Calculated properties

Crystal; Symmetry; System; Method; Remark; Volume [Å^3/atom]; observed
Sc-Ag-Al compound ScAgAl; Amm2; -; r2SCAN+rVV10; -; 18.6; -
lead manganese fluoride PbMnF₆; R3̄; -; DFT-HSE06; -; 17.3; -
ZrVAs; I4/mmm; -; DFT-PBEsol; -; 16.2; -
AlB₄N₅; R3m; biaxial ε_∥ = +0.5%, (0001) plane; DFT-PBEsol; -; 6.8; -
Cu3VO3Te; R3m; -; MS-B86bl; -; 17.4; -
TiGeO₄; Pmma; superlattice with a 2 + 2 repeat; PET-MAD-S 1.6 (machine-learned potential); -; 10.9; -
Ca-Ti-Ir compound CaTiIr; P4/nmm; -; DFT-r2SCAN; -; 22.1; -
B₄P₂AsSb; Pmm2; under 5 GPa; DFT-PBEsol; -; 13.1; -
silver cesium aluminum fluoride AgCs₂AlF₆; Fm3̄m; -; DFT-HSE06; -; 16.9; -
Ga₂Al₂N₃P; Cmm2; -; PET-OMAD-S (machine-learned potential); -; 13.0; -
V4Pt; R-3m; -; DFT-r2SCAN; -; 13.5; -
Ti-Co-Ni-Zn compound TiCoNiZn; F222; -; DFT-r2SCAN; -; 12.0; -
ordered ZnS₀.₅Te₀.₅; P4̄m2; -; r2SCAN-L; -; 24.0; -
francium zinc phosphide Fr₄ZnP₂; R3̄m; -; optB86b-vdW; -; 43.4; -
GaAl₄As₄Sb; I4̄m2; -; DFT-r2SCAN; -; 24.1; -
Ni-Pd compound Ni₅Pd; R32; -; DFT-PBEsol; -; 11.2; -
W-Pd compound WPd₃; I4/mmm; uniaxial strain ε = +1% along [110]; HISS; -; 14.6; -
CeFeGe3; I4mm; +2% uniaxial strain along [001]; DFT-HSE06; -; 17.7; -
Ta-Hf-W-Mo compound TaHfWMo; P4mm; -; DFT-HSE06; -; 17.5; -
YScSn; P4/nmm; -; DFT-r2SCAN; -; 26.5; -
barium silver telluride BaAg₂Te₂; P3̄m1; -; mBEEF; -; 31.4; -
Pt-Rh compound PtRh₂; Cmcm; -; DFT-r2SCAN; -; 14.3; -
α-tellurium dioxide; P4₁2₁2; -; DFT-PBEsol; -; 14.6; volume = 14.66 Å³/atom (diffraction)
rock-salt tin monoselenide; -; -; DFT-HSE06; doubtful: the cell's symmetry or starting geometry may have kept it from a lower structure; 27.0; volume = 27.27 Å³/atom (diffraction)
Ca₆Se₃O₂; C2/m; biaxial ε_∥ = -0.5%, (001) plane; DFT-PBEsol; -; 21.9; -
Mg-Ni-Au compound Mg₂NiAu; Fm3̄m; -; EAM (force field); -; 18.0; -
Y3PdZn2; P4/mmm; -; MACE-MPA-0 (machine-learned potential); -; 22.5; -
moganite (silicon dioxide); -; biaxial ε_∥ = +1.5%, (010) plane; BKS (force field); doubtful; 12.4; unstrained SiO2 (C2/c): volume = 12.67 Å³/atom (298 K, diffraction)
boron phosphide; Fmm2; -; GFN1-xTB (tight binding); -; 16.0; BP (F-43m): volume = 11.68 Å³/atom (diffraction)
Sc-Ta-Zn compound ScTa₂Zn₆; P6/mmm; -; DFT-r2SCAN; -; 15.5; -
ordered Zn₀.₇₅Cd₀.₂₅Se; Amm2; -; DFT-r2SCAN; -; 25.4; -
ilmenite-type ZnSiO3; R-3; -; r2SCAN-L; -; 9.1; ZnSiO3 (C2/c): volume = 11.05 Å³/atom (diffraction)